Simulation summary

Compound  Space group  System  Theory  Result  observed
Si2GeSn  P3m1, no. 156  substitutional phosphorus on the germanium site (PGe), 1 of 9 replaced  PBEsol  lattice parameter along the a axis 4.044 Å; c-axis lattice parameter 6.706 Å; average nearest-neighbor distance at the 4-coordinate dopant site 2.490 Å; change in average atomic volume -0.618 %  -
ThCr2Si2-type BaRh2As2  -  -  PBEsol  lattice parameter along the a axis 4.018 Å; c-axis lattice parameter 12.80 Å; theoretical density 7.923 g/cm³; average nearest-neighbor distance 2.625 Å; minimum nearest-neighbour distance 2.438 Å  a = 4.053, c = 12.77 Å (tetragonal ThCr2Si2 type, single crystal X-ray diffraction)
Ge2SSe  Pmn2_1, no. 31  substitutional iodine on the sulfur site (IS), 1 of 8 replaced  rVV10  lattice parameter along the a axis 3.850 Å; lattice constant b 11.15 Å; c-axis lattice parameter 4.510 Å; average nearest-neighbor distance at the 3-coordinate dopant site 3.017 Å; change in average atomic volume 2.135 %  -
Fe2Co3Ni3  P-4m2, no. 115  substitutional aluminum on the cobalt site (AlCo) (next to 4 Co, 4 Fe and 4 Ni), x_Al = 16.7%  PBEsol  lattice parameter along the a axis 3.555 Å; c-axis lattice parameter 6.786 Å; average nearest-neighbor distance at the 12-coordinate dopant site 2.491 Å; change in average atomic volume 1.529 %  -
InAlPSb  P3m1, no. 156  -  PBE  lattice parameter along the a axis 4.254 Å; c-axis lattice parameter 7.136 Å; theoretical density 4.374 g/cm³; average nearest-neighbor distance 2.585 Å; minimum nearest-neighbour distance 2.534 Å  -
hexagonal lithium peroxide  P6_3/mmc, no. 194  substitutional sulfur on the oxygen site (SO), 1 of 16 replaced  PBE  lattice parameter along the a axis 3.234 Å; c-axis lattice parameter 7.834 Å; mean separation between the doped site and its nearest neighbour (NN) 1.738 Å; change in average atomic volume 6.921 %  -
CaCo2As2  I4/mmm  -  r²SCAN  lattice parameter along the a axis 4.007 Å; c-axis lattice parameter 10.11 Å  c = 10.273 Å (ThCr2Si2-type collapsed tetragonal, x-ray diffraction)
In3GaN4  P3m1  -  PBEsol  lattice parameter along the a axis 3.450 Å; c-axis lattice parameter 11.25 Å  -